Calculated properties

Crystal & Space group & Case & Method & Calculated band gap [eV] & experiment \\
\hline
IrPtAu2 & P-6m2 & (11-20) surface, 5.5 Å film & DFT (r2SCAN) & 0.0 & - \\
LiZrSiP & P4/nmm & (100) surface, 5.3 Å film & DFT (LDA) & 0.0 & - \\
ordered InSe$_{0.5}$S$_{0.5}$ & P6$_{3}$mc & free-standing 2D crystal, 2L & DFT (LDA) & 1.0 & - \\
hafnium trisulfide & P2$_{1}$/m & - & HSE06@PBE & 2.0 & band gap 2.45 eV (monoclinic P2_1/m, single crystal, UV-VIS absorption) \\